First-principles data

Calculations on tetragonal Pt$_5$HgAs [P4/mmm, tetragonal] with DFT-r2SCAN yield a volume of 16.6 Å³/atom.
With r2SCAN+U, we obtain for monoclinic Co$_3$F$_8$ [P2, monoclinic] a volume of 12.2 Å³/atom.
With DFT-r2SCAN, we obtain for rhombohedral Pt$_4$Sn$_6$As$_3$Te$_3$ [R3, rhombohedral] a volume of 25.0 Å³/atom.
Calculations on tetragonal Rb$_2$MgBr$_4$ [I4/mmm, tetragonal] with DFT-r2SCAN yield a volume of 34.4 Å³/atom.
With r2SCAN+rVV10, we obtain for LuCuS2 [Pnma] a density of 6.47 g/cm³, an energy above competing phases of 5 meV/atom and a cohesive energy of 5.28 eV/atom.
With DFT-r2SCAN, we obtain for Pb2CrTiO6 [I4mm] an energy of formation of -2.14 eV/atom.
With DFT-HSE06, we obtain for trigonal Li$_2$CuN [P$\bar{3}$m1, trigonal] a calculated least direct gap of 1.05 eV, a density of 3.56 g/cm³ and an energy above competing phases of 10 meV/atom.
With DFT-PBEsol, we obtain for monoclinic Ag$_2$Pd$_3$O$_8$ [Cm, monoclinic] a volume of 12.3 Å³/atom.
With r2SCAN+rVV10, we obtain for orthorhombic Fr$_2$PoSe$_4$ [Cmcm, orthorhombic] an energy of formation of -0.76 eV/atom.
Calculations on Na3WN3 [Pc] with DFT-r2SCAN yield a net moment of 0.00 μB/atom.
With r2SCAN+rVV10, we obtain for trigonal Mn$_2$TeO$_6$ [P$\bar{3}$1c, trigonal] a calculated least direct gap of 1.23 eV.
Calculations on tetragonal Rb$_2$MgCdBr$_6$ [P4/m, tetragonal] with DFT-r2SCAN yield a density of 4.16 g/cm³, an energy above competing phases of 29 meV/atom and a cohesive energy of 2.85 eV/atom.
With r2SCAN+rVV10, we obtain for monoclinic WMoCl$_4$F$_2$ [Cm, monoclinic] a volume of 20.3 Å³/atom.
With the Bethe-Salpeter equation (on r2SCAN's bands), we obtain for tetragonal RaWO$_4$ [I4$_1$/a, tetragonal] (gap: HSE06) a binding energy of the lowest singlet exciton by the Bethe-Salpeter equation of 2.275 eV, a height of the first bright exciton above the lowest singlet of 375 meV, a total oscillator strength of the first bright exciton of 0.44 per nm³ and a height of the lowest singlet exciton above the lowest triplet of 337.8 meV.
With PET-OMat, harmonic (on a structure that the potential relaxed and DFT didn't), we obtain for tetragonal NbOTe [P4/nmm, tetragonal] a lowest optical phonon at Γ (negative if imaginary) by a learned potential of 66 cm⁻¹, a highest phonon at Γ without the LO shift by a learned potential of 564 cm⁻¹, a lowest phonon among the waves that double the cell (negative if imaginary) by a learned potential of 15 cm⁻¹, a most imaginary phonon (negative, or 0 if there is none) by a learned potential of 0 cm⁻¹, a top of the phonon spectrum by a learned potential of 596 cm⁻¹ and a mean phonon frequency by a learned potential of 245 cm⁻¹.
Calculations on LuBiO2Se [Cmcm] with r2SCAN+rVV10 yield a net moment of 0.00 μB/atom.
Calculations on monoclinic Co$_4$Fe$_5$Ge$_3$O$_{16}$ [Cm, monoclinic] with r2SCAN+U yield a volume of 10.6 Å³/atom.
Calculations on Y3Pt2CuAl3 [P-62m] (no spin) with DFT-r2SCAN yield a bulk modulus of 108 GPa.
Calculations on K2HgO2 [I4/mmm] with DFT-r2SCAN yield a bulk modulus of 34 GPa.
With DFT-r2SCAN, we obtain for cubic Yb$_2$ZnPb [Fm$\bar{3}$m, cubic] (NSP calculation) a bulk modulus of 46 GPa.
With DFT-r2SCAN, we obtain for monoclinic FePd$_5$H [Cm, monoclinic] a density of 10.84 g/cm³, an energy above competing phases of 52 meV/atom, a cohesive energy of 4.01 eV/atom and a states at Fermi level of 0.44 per eV per atom.
Calculations on tetragonal CeMnGe [P4/nmm, tetragonal] with DFT-PBE yield a net moment of 0.00 μB/atom.
With DFT-r2SCAN, we obtain for hexagonal KLiBeF$_4$ [P6$_3$, hexagonal] an energy of formation of -3.33 eV/atom.
With DFT-r2SCAN, we obtain for LiLaSn2 [Cmcm] (no spin) an energy of formation of -0.71 eV/atom.
With DFT-r2SCAN, we obtain for orthorhombic Mg$_3$Au [Pmmn, orthorhombic] a volume of 18.9 Å³/atom. In experiments on Mg3Au (P-3c1), the volume is 19.96 Å³/atom (diffraction).
Calculations on orthorhombic ThFe$_3$Al$_2$ [Cmmm, orthorhombic] with DFT-r2SCAN yield a largest atomic moment of 2.63 μB, a magnetisation of 0.84 T, a size of the spin polarisation at Fermi level of 25 % and a lead of parallel spins over the best other order of 47 meV per magnetic atom.
With DFT-r2SCAN, we obtain for monoclinic Li$_2$FeO$_3$ [C2/m, monoclinic] a largest atomic moment of 2.99 μB, a magnetisation of 0.00 T and a lead of parallel spins over the best other order of -116 meV per magnetic atom.
Calculations on tetragonal Sr$_2$TaMoO$_6$ [I4/m, tetragonal] with r2SCAN+rVV10 yield a largest atomic moment of 1.47 μB, a magnetisation of 0.00 T and a lead of parallel spins over the best other order of -120.4 meV per magnetic atom.
Calculations on tetragonal Mn$_4$CrS$_5$ [I$\bar{4}$, tetragonal] with r2SCAN+rVV10 yield a volume of 20.7 Å³/atom.
With PBEsol+DMFT at 600 K, we obtain for AgMnTiI6 [P312] (double counting: following, kelvin: 600) a magnetic ions' share of the states at the poorer edge of that gap of 84 %.
With DFT-r2SCAN, we obtain for Y2Fe3S6 [C2/m] a density of 4.03 g/cm³, an energy above competing phases of 142 meV/atom and a cohesive energy of 4.89 eV/atom.
With DFT-r2SCAN, we obtain for monoclinic NaLaHf$_2$S$_6$ [C2/m, monoclinic] a volume of 26.2 Å³/atom.